{"compound": "Ag8TiHfMg2", "space_group": "Immm", "method": "hybrid DFT (HSE06)", "volume [Å³ per atom]": 17.8}
{"compound": "Sn3Si5GeC3", "space_group": "Cm", "method": "DFT (r2SCAN)", "volume [Å³ per atom]": 18.3}
{"compound": "InCu2Mg3", "space_group": "P4/mmm", "system": "biaxial ε∥ = -0.75%, (001) plane", "method": "hybrid DFT (HSE06)", "volume [Å³ per atom]": 18.0}
{"compound": "AlLiSi2O6", "space_group": "C222", "method": "MACE-MPA-0+D3(BJ) (machine-learned potential)", "volume [Å³ per atom]": 13.2, "observed": "AlLiSi2O6 (C2/c): volume = 9.76 Å³/atom (298 K, diffraction)"}
{"compound": "NbYO4", "space_group": "P2/c", "method": "DFT (r2SCAN)", "volume [Å³ per atom]": 12.2, "observed": "NbYO4 (C2/c): volume = 12.36 Å³/atom (diffraction)"}
{"compound": "K2SCl6", "space_group": "Fm-3m", "method": "PET-MAD-S 1.6 (machine-learned potential)", "volume [Å³ per atom]": 25.5}
{"compound": "Ba4SbTe2Cl", "space_group": "I4/mmm", "method": "r2SCAN+D3(BJ)", "volume [Å³ per atom]": 41.8}
{"compound": "Al3PtTi2", "space_group": "R-3m", "method": "r2SCAN-L", "volume [Å³ per atom]": 15.6}
{"compound": "Pb2CdSSe2", "space_group": "Imm2", "method": "HISS", "volume [Å³ per atom]": 26.0}
{"compound": "GaAuMg2Se4", "space_group": "I-42m", "system": "at 8 gigapascals", "method": "r2SCAN+D3(BJ)", "volume [Å³ per atom]": 22.4}
{"compound": "Zn5GaAg", "space_group": "P4/mmm", "method": "HISS+SOC", "volume [Å³ per atom]": 16.7}
{"compound": "K2SrSiO4", "space_group": "I-42m", "method": "DFT (r2SCAN)", "volume [Å³ per atom]": 16.8}